We ran CHGNet 0.3.0 (machine-learned potential) on strontium chromate [Imma, orthorhombic] and found that its mean atomic volume is 16.3 Å³/atom. As measured, SrCrO4 (P21/c) has a volume of 14.26 Å³/atom (diffraction).

When Sc3Au2Ga4 [C2/m, monoclinic] is calculated with PET-MAD-S 1.6 (machine-learned potential), the mean atomic volume is 18.3 Å³/atom.

When Hf2MnCo3 [R-3m, rhombohedral] is calculated with MACE-MPA-0 (machine-learned potential), the mean atomic volume is 13.9 Å³/atom.

We ran DFT-PBEsol on TiCoGe2 [P4/nmm, tetragonal] and found that its mean atomic volume is 14.0 Å³/atom.

We ran DFT-r2SCAN on ZrNb2N [P4/nmm, tetragonal] and found that its mean atomic volume is 15.4 Å³/atom.

When YNiZn3 [P2_1/m, monoclinic] is calculated with r2SCAN+rVV10, the mean atomic volume is 16.5 Å³/atom.

We ran PET-OMAD-S (machine-learned potential) on Ga3Al2N2P3 [Cm, monoclinic] and found that its mean atomic volume is 15.9 Å³/atom.

We ran rVV10 on In2Sb4Se4Te5 [Cm, monoclinic] and found that its mean atomic volume is 31.1 Å³/atom.

We ran DFT-r2SCAN on Cd4HgS2Se3 [R3m, rhombohedral] and found that its mean atomic volume is 27.6 Å³/atom.

We ran DFT-HSE06 on Nb2WSi6 [C222, orthorhombic] and found that its mean atomic volume is 14.0 Å³/atom.

We ran DFT-r2SCAN on Hf2Ni2AlAs [I-42d, tetragonal] and found that its mean atomic volume is 16.7 Å³/atom.

When MgCdTe2 [R3m] is calculated with DFT-HSE06, the mean atomic volume is 34.6 Å³/atom.

We ran PET-MAD-S 1.6 (machine-learned potential) on MgY3Ir2RhZn2 [Amm2, orthorhombic] and found that its mean atomic volume is 19.3 Å³/atom.

When Sr3Au2SnPb3 [Cm] is calculated with SOGGA, the mean atomic volume is 28.9 Å³/atom.

We ran DFT-PBEsol on elpasolite Rb2NaCuF6 and found that its mean atomic volume is 14.8 Å³/atom.

When CsClF2 [Pnnm, orthorhombic] is calculated with DFT-PBEsol, the mean atomic volume is 26.2 Å³/atom.

When Ti4Nb3Pt2 [P-3m1, trigonal] is calculated with DFT-r2SCAN, the mean atomic volume is 16.2 Å³/atom.

We ran rVV10 on HfZr2S3Te3 [P1, triclinic] and found that its mean atomic volume is 27.4 Å³/atom.

When CoRu3GeSi3 [R3, rhombohedral] is calculated with DFT-PBEsol, the mean atomic volume is 12.7 Å³/atom.

When TaNb4Mn5 [P4/mmm, tetragonal] is calculated with DFT-r2SCAN, the mean atomic volume is 14.2 Å³/atom.

We ran DFT-PBEsol on Ru4Al [I4/m] and found that its mean atomic volume is 13.5 Å³/atom.

We ran TM on Os4Si3Ge [R3] and found that its mean atomic volume is 13.5 Å³/atom.

When CoPdNi3 [R3m, rhombohedral] is calculated with EAM (force field), the mean atomic volume is 11.9 Å³/atom.

We ran DFT-PBEsol on MnFeCu2Te4 [P-42m, tetragonal] (remark: not the ground state) and found that its mean atomic volume is 22.7 Å³/atom.

We ran DFT-PBEsol on cubic inverse perovskite Ca3SiO and found that its mean atomic volume is 20.3 Å³/atom. In the lab, Ca3SiO (Pnma) shows a volume of 20.98 Å³/atom (diffraction).

When ScTi2N2 [Immm, orthorhombic] is calculated with DFT-r2SCAN, the mean atomic volume is 12.4 Å³/atom.

We ran DFT-PBEsol on Ba4SnSi3Ge4 [P1, triclinic] and found that its mean atomic volume is 27.3 Å³/atom.

When ZnGeSbP [I2_12_12_1, orthorhombic] is calculated with HISS, the mean atomic volume is 23.7 Å³/atom.

We ran rigid-ion Morse (force field) on strontium orthogermanate [P2_1/c, monoclinic] and found that its mean atomic volume is 15.5 Å³/atom.

We ran DFT-r2SCAN on CdHg4Se3STe [C2221] and found that its mean atomic volume is 29.8 Å³/atom.

We ran DFT-HSE06 on Sc3RuGa2Zn3 [P-62m, hexagonal] and found that its mean atomic volume is 17.6 Å³/atom.

We ran DFT-PBEsol on LaPdCuSn2 [P2_1/m, monoclinic] and found that its mean atomic volume is 21.5 Å³/atom.